DFT results

Calculations on WMoS3Se (P3m1) with GFN1-xTB (tight binding) yield a cell volume per atom of 17.7 A^3/atom.
With PBEsol, we obtain for KYHf2O6 (Amm2) (at 15 GPa) a cell volume per atom of 12.5 A^3/atom.
With PBEsol, we obtain for MgNi3O4 (R-3m) (at 6 GPa) a cell volume per atom of 8.6 A^3/atom.
Calculations on rock salt AgBr (at 1 GPa) with PBEsol+D3 yield a cell volume per atom of 21.8 A^3/atom. As measured, AgBr (Fm-3m) at ambient pressure has a volume of 24.04 Å³/atom (diffraction).